Calculated properties

Within HSE06+D3, SrSb₄O₆Br₂ [I4/mmm, tetragonal] (+1.5% isotropic strain within the (001) plane) is found to have an atomic volume of 18.0 Å³ per atom.
Ti8Ir3Ag [P4/mmm] was studied in PET-OMat-S (machine-learned potential), where its atomic volume equals 16.0 Å³ per atom.
Within DFT (r2SCAN), KB₂SbO₆ [R3̄, rhombohedral] is found to have an atomic volume of 12.6 Å³ per atom. Measurements on KB2SbO6 (Cc) find a volume of 12.15 Å³/atom (293 K, diffraction).
HgPbMg₂Te₄ [C2/m, monoclinic] was studied in PET-OMat-S (machine-learned potential), where its atomic volume equals 29.6 Å³ per atom.
LaRuCoSi₂ [I4̄m2, tetragonal] was studied in PET-OMat-S (machine-learned potential), where its atomic volume equals 17.1 Å³ per atom.
Within Vashishta (force field), 33R-SiC [R3m, rhombohedral] (-2.4% isotropic strain within the (101̄0) plane) is found to have an atomic volume of 10.0 Å³ per atom. As measured, unstrained SiC (P3m1) has a volume of 10.34 Å³/atom (diffraction).
Within DFT (PBEsol), U₂NiZnSn₂ [P6̄m2, hexagonal] (+1% isotropic strain within the (0001) plane) is found to have an atomic volume of 19.3 Å³ per atom.
LaAuCu₂ [Amm2, orthorhombic] was studied in BLYP, where its atomic volume equals 20.5 Å³ per atom.